Simulation summary

Within r²SCAN+rVV10, La3Pd2Tl3 (space group P-62m, no. 189) is found to have a bulk modulus of 68 GPa. When Cu2O7V2 (C2/c) is measured, the bulk modulus is 53.9 GPa (single crystal, single-crystal X-ray diffraction in helium). Within r²SCAN, beta-Cu2O7V2 (space group C2/c, no. 15) is found to have a bulk modulus of 80 GPa. In experiments on SeY (Fm-3m), the bulk modulus is 82 GPa. rock salt SeY (space group Fm-3m, no. 225) was studied in r²SCAN+rVV10, where its bulk modulus equals 88 GPa. Within r²SCAN, As3Bi (space group R-3m, no. 166) is found to have a bulk modulus of 32 GPa. AgAsS (space group Pnma, no. 62) was studied in r²SCAN+rVV10, where its bulk modulus equals 57 GPa. Br6HfMg (space group P-31c, no. 163) was studied in r²SCAN+rVV10, where its bulk modulus equals 16 GPa. Ca3In4Ni8 (space group P63mc, no. 186) was studied in PBEsol, where its bulk modulus equals 94 GPa. Mg2GaSbN4 (space group Pmn21) was studied in r²SCAN, where its bulk modulus equals 143 GPa. C2Hf3Sn (space group P63/mmc, no. 194) was studied in r²SCAN, where its bulk modulus equals 170 GPa. Within r²SCAN, GeTi2 (space group P-62m, no. 189) is found to have a bulk modulus of 141 GPa. Nb4O13Tl4 (space group Pmma, no. 51) was studied in r²SCAN, where its bulk modulus equals 143 GPa. LiPdGa2 (space group Fm-3m) was studied in r²SCAN, where its bulk modulus equals 101 GPa.